Simulation summary

| Crystal | Symmetry | Case | Functional | Remark | Result | expt. |
|---|---|---|---|---|---|---|
| Hf2VPtSi4 | Pm | +2% uniaxial strain along [100] | r2SCAN | - | D(E) averaged from about 0.2 eV below to about 0.2 eV above EF 0.463 states/eV per atom; E_strained − E_unstrained 2.637 meV per atom; uniaxial tensile stress (negative in compression) 2.598 GPa | - |
| Ti2C | Fd-3m | +0.5% biaxial strain in the (001) plane | PBEsol | - | density 4.559 g cm⁻³; ⟨dNN⟩ 2.086 Å; distance from titanium to the closest atom in its first coordination shell 2.086 Å; longest Ti bond length in the first coordination shell 2.093 Å; lattice strain Δd/d0 of the (001) planes -0.538 % | - |
| NiTi | P4/mmm | - | MEAM (force field) | - | volume 13.5 Å3/atom | NiTi (P21/m): volume = 13.70 Å³/atom (diffraction) |
| ScNbSn4 | F222 | +1% biaxial strain in the (010) plane | PET-OMat-S (machine-learned potential) | - | E_strained − E_unstrained 2.600 meV per atom; average in-plane stress (σxx + σyy)/2 (tensile > 0) 1.823 GPa | - |
| K2PtCl4 | P4/mmm | - | PET-OMat-S+D3(BJ) (machine-learned potential) | - | volume 28.6 Å3/atom | volume = 29.23 Å³/atom (diffraction) |
| sulvanite-type Cu3TaSe4 | - | +2.4% uniaxial strain along [111] | r2SCAN | - | conduction-band effective mass 1.06 m_e | - |
| TiMo | Cmmm | - | r2SCAN | - | volume 15.8 Å3/atom | - |
| TiF2Cl2 | Cmmm | +1% biaxial strain in the (010) plane, other dimensions held | r2SCAN | doubtful | conduction-band effective mass 1.55 m_e | - |
| RhCu3Al8 | C2 | - | optB88-vdW | - | D(E) averaged from about 0.4 eV below to about 0.4 eV above EF 0.361 states/eV per atom | - |
| Ga3PAs2 | P3m1 | - | PBE | - | cell parameter a 4.005 Å; unit-cell parameter c 9.810 Å; density 4.751 g cm⁻³; ⟨dNN⟩ 2.433 Å; distance from phosphorus to the closest atom in its first coordination shell 2.388 Å; longest P bond length in the first coordination shell 2.432 Å | - |
| CdAl2O4 | Cmcm | - | PBEsol | - | cell parameter a 2.884 Å; b lattice parameter 9.511 Å; unit-cell parameter c 9.722 Å; density 5.739 g cm⁻³; ⟨dNN⟩ 1.954 Å; shortest Cd–X distance (X any atom) 2.238 Å | - |
| Ga3B3N5As | Cm | - | PBEsol | - | volume 11.1 Å3/atom | - |
| rock-salt InN | Fm-3m | - | PBE | - | volume 12.9 Å3/atom | InN (P63mc): volume = 15.39 Å³/atom (diffraction) |
| zinc-blende GaAs | F-43m | - | GW (G0W0 from PBE) | - | computed bandgap 1.22 eV | band gap = 1.42 eV (sphalerite, 298 K) |
| Zr5CN4 | R-3m | at 2 GPa | PBEsol | - | cell parameter a 3.234 Å; unit-cell parameter c 39.49 Å; density 7.302 g cm⁻³; ⟨dNN⟩ 2.276 Å; distance from nitrogen to the closest atom in its first coordination shell 2.269 Å; longest N bond length in the first coordination shell 2.314 Å | - |
| ordered Na0.5Li0.5Ta0.5Nb0.5O3 | R3 | - | PBEsol | - | cell parameter a 5.344 Å; unit-cell parameter c 13.76 Å; density 5.851 g cm⁻³; ⟨dNN⟩ 1.973 Å | - |